{"formula": "Sc₆CoRu₃Ni₂", "sg": "I4mm, #107", "xc": "r²SCAN", "remark": "doubtful: a missing or small moment may come from starting with too little spin, or none", "volume [Å³ per atom]": 15.9}
{"formula": "LiCuGa₂Se₃S", "sg": "Cm, #8", "xc": "r²SCAN+D3(BJ)-ATM", "volume [Å³ per atom]": 21.1}
{"formula": "Li₂AlO₂F", "sg": "P-3m1, #164", "xc": "LDA", "volume [Å³ per atom]": 7.8}
{"formula": "MgTl2O2", "sg": "R-3m", "xc": "rev-vdW-DF2", "volume [Å³ per atom]": 17.0}
{"formula": "NaBeAs", "sg": "P-6m2, #187", "xc": "PBEsol+D3(BJ)", "volume [Å³ per atom]": 17.9, "measured": "NaBeAs (P63/mmc): volume = 18.85 Å³/atom (diffraction)"}
{"formula": "AlB3P2As2", "sg": "P3m1", "xc": "HSE06", "volume [Å³ per atom]": 14.5}
{"formula": "AuPd", "sg": "P3m1, #156", "xc": "MACE-MPA-0 (machine-learned potential)", "volume [Å³ per atom]": 16.8}
{"formula": "K₂LiAlH₆", "sg": "Fm-3m, #225", "xc": "PET-OMat-S (machine-learned potential)", "volume [Å³ per atom]": 12.0}
{"formula": "TaNb₃Se₂", "sg": "P4mm, #99", "case": "+3% equibiaxial strain in (001)", "xc": "r²SCAN+D3(BJ)", "volume [Å³ per atom]": 19.4}
{"formula": "AgZnF₃", "sg": "Pm-3m, #221", "xc": "PBEsol", "volume [Å³ per atom]": 12.7, "measured": "volume = 11.77 Å³/atom (diffraction)"}
{"formula": "CsYBiH", "sg": "P3m1", "xc": "r²SCAN", "volume [Å³ per atom]": 38.8}
{"formula": "Pb₂STe", "sg": "Pmn2₁, #31", "xc": "rVV10", "volume [Å³ per atom]": 32.3}
{"formula": "LaPdCuZn", "sg": "R3m, #160", "case": "-1.2% equibiaxial strain in (11-20)", "xc": "HSE06", "volume [Å³ per atom]": 20.2}
{"formula": "Cs₅AuO₂Se", "sg": "P4/mmm, #123", "xc": "r²SCAN", "volume [Å³ per atom]": 37.5}
{"formula": "Mg₃Sc₆Hf₂Ti", "sg": "Cmmm, #65", "xc": "PBEsol", "remark": "doubtful: it relaxed to a cell whose proportions differ from the given one's by over 8%", "volume [Å³ per atom]": 22.2}
{"formula": "A15 Mo₃Ga", "xc": "PET-OMAD-S (machine-learned potential)", "volume [Å³ per atom]": 14.8, "measured": "volume = 15.05 Å³/atom (35 K, diffraction)"}
{"formula": "InSbO2", "sg": "P63/mmc", "xc": "HSE06", "volume [Å³ per atom]": 15.8}
{"formula": "Hf2TiSiC4", "sg": "P3m1", "xc": "r²SCAN", "volume [Å³ per atom]": 13.8}
{"formula": "CsKAuP", "sg": "P2₁/m, #11", "xc": "PBEsol", "volume [Å³ per atom]": 30.4}
{"formula": "NOCl", "sg": "P2₁/c, #14", "xc": "PET-MAD-S 1.6+D3(BJ) (machine-learned potential)", "volume [Å³ per atom]": 19.3}
{"formula": "3R-AgInO₂", "case": "-1.6% equibiaxial strain in (11-20)", "xc": "r²SCAN-L", "volume [Å³ per atom]": 14.8, "measured": "unstrained AgInO2 (R-3m): volume = 14.63 Å³/atom (diffraction)"}
{"formula": "MgHgZnCdTe₄", "sg": "Cm, #8", "xc": "AM05", "volume [Å³ per atom]": 32.9}
{"formula": "ZrAuGa", "sg": "F-43m", "xc": "r²SCAN-L", "volume [Å³ per atom]": 20.7}
{"formula": "NH₄Br", "sg": "Imm2, #44", "xc": "r²SCAN", "remark": "doubtful: two programs disagree under PBEsol", "volume [Å³ per atom]": 13.4, "measured": "NH4Br (P-43m): volume = 10.67 Å³/atom (diffraction)"}
{"formula": "Ca₃Ga₂O₆", "sg": "I4/mmm, #139", "case": "under 6 GPa", "xc": "r²SCAN+D3(BJ)-ATM", "volume [Å³ per atom]": 11.7}
{"formula": "RuPb2", "sg": "I4/mcm", "case": "at 1.5 GPa", "xc": "PBEsol", "volume [Å³ per atom]": 21.0}
{"formula": "NiRuAl₂", "sg": "I-4m2, #119", "xc": "r²SCAN+rVV10", "volume [Å³ per atom]": 12.8}
{"formula": "CuAl₃P₂Se₂", "sg": "P-4m2, #115", "xc": "PBEsol", "volume [Å³ per atom]": 20.9}
{"formula": "GaZn₂SbSO₅", "sg": "P1, #1", "xc": "MACE-MPA-0+D3(BJ) (machine-learned potential)", "volume [Å³ per atom]": 12.3}
{"formula": "chalcostibite CuSbS₂", "case": "-1% equibiaxial strain in (001)", "xc": "PBEsol", "volume [Å³ per atom]": 19.8, "measured": "unstrained CuSbS2 (Pnma): volume = 20.69 Å³/atom (diffraction)"}
{"formula": "Au2HgSiS4", "sg": "I-42m", "xc": "PBEsol", "volume [Å³ per atom]": 21.5}
{"formula": "CsBe₄P₃", "sg": "P4/mmm, #123", "case": "under uniaxial strain of +2% in the [100] direction", "xc": "LAK", "volume [Å³ per atom]": 17.6}